DFT results

| compound | symmetry | case | measured | method | remark | result |
|---|---|---|---|---|---|---|
| ZrSe₂ (zirconium(IV) selenide) | P2₁/c, monoclinic | (100)-oriented surface, film 19.2 angstroms in thickness | ZrSe2 (P-3m1): electron affinity 5.02 eV ((001) face, photoemission threshold minus known band gap) | DFT-LDA | - | E_vac − E_CBM 5.52 eV |
| wurtzite zinc monoselenide | P6₃mc, hexagonal | neutral selenium vacancy (V_Se), 36 atoms per supercell | undoped ZnSe (wurtzite, P63mc): band gap 2.8 eV (0 K, direct) | rSCAN | - | calculated maximum gap around the Fermi energy 1.917 eV; calculated energy separation between the highest filled and lowest empty states 1.917 eV |
| ordered Sn₀.₅Ge₀.₅ | P3̄m1, trigonal | neutral germanium vacancy (V_Ge) (next to 1 Ge and 3 Sn), in the germanium-rich limit, using a cell of 32 atoms | - | r2SCAN meta-GGA | - | formation energy 1.84 eV |
| Zn2CdS3 | Cmc21 | (100) surface, 11.9 Å film | - | Stillinger-Weber (force field) | - | surface energy σ 1.13 J/m^2 |
| SnSi₁₃ | R3, rhombohedral | substitutional cobalt on the silicon site (Co_Si) (site 4 of 5), sublattice concentration 1/26 | - | PET-OMat-S (machine-learned potential) | - | ΔE_sub 1.66 eV |
| Li3FeCo2O6 | C2/m | neutral O vacancy (next to 2 Co, 1 Fe and 3 Li), 36-atom cell | - | GGA-PBEsol | - | average outward relaxation of the first-neighbor shell around the defect 0.022 Å; maximum host-atom displacement 0.126 Å |
| TaMoAs₂I₂ | Cm, monoclinic | sheet, 2-layer slab | - | rev-vdW-DF2 | doubtful | work function φ 2.96 eV |
| LaYO₃ (lanthanum yttriate) | P3m1, trigonal | - | - | GGA-PBEsol | - | calculated lowest direct bandgap 4.362 eV |
| CoFe(010) | Cmmm, orthorhombic | film 16.0 angstroms in thickness | - | optB86b-vdW | - | net magnetic moment μ 2.16 μ_B/atom |
| NiO | Fm-3m | In substituting for Ni, 1 in 16 | - | GGA-PBEsol | not the ground state | density of states within about 0.4 eV of the Fermi energy 0.793 states/eV per atom; spin polarization ratio near the Fermi energy -22.87 %; net spin magnetization integrated over the cell 20.36 μB; largest local spin magnetic moment μ_spin 1.445 μB |
| ordered Rh₂Sb₀.₅As₀.₅ | R3̄m, rhombohedral | - | - | GGA-PBE | - | density of states within about 0.4 eV of the Fermi energy 0.409 states/eV per atom |
| Ta4Mo2SiCN4 | Imm2 | - | - | GGA-PBE | - | density of states within about 0.4 eV of the Fermi energy 0.352 states/eV per atom |
| ordered MgGe₀.₅Si₀.₅O₃ | R3, rhombohedral | substitutional gallium on the magnesium site (Ga_Mg) (site 2 of 2), sublattice concentration 1/8 | - | PET-OMat-S (machine-learned potential) | - | ΔE_sub 3.78 eV |
| Mo2SSe2Te | P-3m1 | - | - | PBE+D3(BJ) | - | unit-cell parameter a 3.296 Å; unit-cell edge length c 25.66 Å |
| SrPdPtAs₂ | P4/nmm, tetragonal | - | - | GGA-PBEsol | - | density of states within about 0.2 eV of the Fermi energy 0.559 states/eV per atom; Hill-averaged shear modulus GH 33.37 GPa; VRH Young's modulus 91.00 GPa; C11 145.9 GPa; C12 84.33 GPa; C13 95.12 GPa |
| PtPdSi2 | Pmn21 | (100) surface, 3.5 Å film | - | PET-MAD-S 1.6 (machine-learned potential) | - | surface energy σ 1.28 J/m^2 |